DFT results

A 2D slab of ordered Bi2S1.5Te1.5 (under an in-plane biaxial strain of +1.6%) was studied in PBE+D3(BJ), where its theoretical direct band gap equals 0.750 eV.

PI3 (R-3) was studied in rev-vdW-DF2, where its volume per atom equals 36.8 Å3/atom.

Within DFT-PBEsol, cubic PbSnO3 (No. 221) (in the PbTiO3 lattice) is found to have a hole conductivity effective mass (directional harmonic mean) of 0.597 m_e.

Within DFT-PBE, orthorhombic CsCu2Cl3 (No. 63) ((001) in-plane biaxial strain of +4.5%) is found to have a CBM effective mass of 0.43 m_e.

Within DFT-PBEsol, trigonal ordered In0.5Ga0.5N (No. 156) is found to have a crystal density of 6.586 g cm⁻³, an average nearest-neighbour interatomic distance of 1.993 angstrom, a lattice constant a of 3.354 angstrom, a length of lattice vector c of 5.501 angstrom and a mean Ga-site bond distance (CN = 4) of 1.998 angstrom.

trigonal La2YAl3O9 (No. 164) (under uniaxial strain of -0.8% in the [11-20] direction) was studied in SevenNet-l3i5 (machine-learned potential), where its volume per atom equals 10.8 Å3/atom.

Within DFT-PBE, Pb2SnTiO6 (P4mm) is found to have a hole conductivity effective mass (directional harmonic mean) of 0.567 m_e.

Within PBE+SOC, zinc-blende CdTe (F-43m) (-1.2% biaxial strain in the (001) plane) is found to have a theoretical direct band gap of 0.297 eV. Experiment gives unstrained CdTe (F-43m) a band gap of 1.5 eV (bulk).

orthorhombic W2CoB2 (No. 71) (P = 4 GPa) was studied in DFT-PBEsol, where its longest W–neighbour distance in the first coordination sphere equals 2.835 angstrom and its dilatation ΔV/V equals -1.077 %.

Within revPBE, cubic Ni2Zn3Si (No. 227) (remark: doubtful) is found to have an electronic DOS in a window of about ±0.4 eV centered on the Fermi energy of 0.318 states/eV per atom.

Cu2O (Pn-3m) was studied in optB88-vdW, where its volume per atom equals 13.3 Å3/atom. Experimentally, Cu2O (Pn-3m) has a volume of 12.97 Å³/atom (diffraction).

hexagonal In2PCl (No. 187) (P = 1 GPa) was studied in r²SCAN+rVV10, where its theoretical direct band gap equals 0.541 eV.

Within PET-OMat-S+D3(BJ) (machine-learned potential), hexagonal In3PAs2 (No. 186) is found to have a lowest optical phonon frequency at Γ (imaginary shown as negative) of 27.25 cm⁻¹.

Within Stillinger-Weber (force field), Hg5Zn3S7Se (P3m1) is found to have a Hill-averaged shear modulus GH of 26.85 GPa, a Young's modulus E in the Hill approximation of 72.26 GPa, a second-order elastic constant C11 of 115.7 GPa, a second-order elastic constant C12 of 60.40 GPa, a second-order elastic constant C13 of 56.91 GPa and a second-order elastic constant C33 of 123.0 GPa.

YScAl2O6 (P-3m1) was studied in SevenNet-0+D3(BJ) (machine-learned potential), where its volume per atom equals 11.1 Å3/atom.

A 2D slab of VNi3Te8 (under an in-plane biaxial strain of +2.25%) was studied in hybrid DFT (HSE06), where its total magnetic moment per atom equals 0.14 μB per atom.